DFT results

tetrataenite (FeNi) | DFT-PBEsol | mean atomic volume 11 Å³/atom [measured: volume 11.49 Å³/atom (diffraction)]
orthorhombic ordered Mg3PdAl0.5Ga0.5 (Pmm2), uniaxial strain ∥ [010]: -1% | SevenNet-0 (machine-learned potential) (remark: doubtful: it relaxed to a cell whose proportions differ from the given one's by over 8%) | mean atomic volume 19 Å³/atom
tetragonal W2RuPt9 (P4/mmm) | DFT-PBEsol | mean atomic volume 15 Å³/atom
tetragonal Zr5Ru4In (P4/mmm), uniaxial strain ∥ [100]: -1.2% | PET-OMAD-S (machine-learned potential) | mean atomic volume 18 Å³/atom
tetragonal LaCuOS (P4/nmm) | PET-OMat-S (machine-learned potential) | mean atomic volume 17 Å³/atom [measured: volume 17.00 Å³/atom (diffraction)]
tetragonal LiMnBi (P4/nmm) | DFT (r2SCAN) (remark: not the ground state) | mean atomic volume 25 Å³/atom
titanite-type CaGe2O5 (C2/c), (100) in-plane biaxial strain of -2.4% | PET-OMat-S+D3(BJ) (machine-learned potential) | mean atomic volume 11 Å³/atom [measured: unstrained CaGe2O5 (P1): volume 11.28 Å³/atom (diffraction)]
orthorhombic Co2N (Pbcn) | DFT (r2SCAN) | mean atomic volume 9 Å³/atom [measured: Co2N (Pnnm): volume 9.52 Å³/atom (diffraction)]
TiFeSi2 (Fm-3m) | DFT-PBEsol | mean atomic volume 12 Å³/atom [measured: TiFeSi2 (Pbam): volume 13.05 Å³/atom (diffraction)]
TiO2 (P63/mmc) | GFN1-xTB (tight binding) | mean atomic volume 21 Å³/atom [measured: TiO2 (P42/mnm): volume 10.40 Å³/atom (diffraction)]
orthorhombic MnFePtNi5 (Amm2), uniaxial strain ∥ [100]: +2% | DFT-PBEsol | mean atomic volume 11 Å³/atom
beta-Ga2Se3 (Cc), +0.5% uniaxial strain along [010] | SevenNet-0 (machine-learned potential) | mean atomic volume 26 Å³/atom [measured: unstrained Ga2Se3 (Cc): volume 24.56 Å³/atom (diffraction)]
PbSi3CGe3 (P3m1) | SCAN+rVV10 | mean atomic volume 20 Å³/atom
TiIr (P4/mmm), -1.6% uniaxial strain along [001] | OFR2 | mean atomic volume 15 Å³/atom [measured: unstrained TiIr (P4/mmm): volume 14.74 Å³/atom (diffraction)]
C8H8N18O8 (P-1), -1% biaxial strain in the (001) plane | rVV10 | mean atomic volume 10 Å³/atom [measured: unstrained C8H8N18O8 (P-1): volume 10.31 Å³/atom (85 K, diffraction)]
Sr3Ta2TiO9 (P-3m1) | DFT (r2SCAN) | mean atomic volume 13 Å³/atom